Benchmark for rutile PtO2

Lattice constant c: calculated: r2SCAN meta-GGA 3.193 Å; DFT (PBEsol) 3.198 Å | measured: 3.13 Å (powder)
Lattice constant a: calculated: r2SCAN meta-GGA 4.546 Å; DFT (PBEsol) 4.518 Å | measured: 4.485 Å (powder)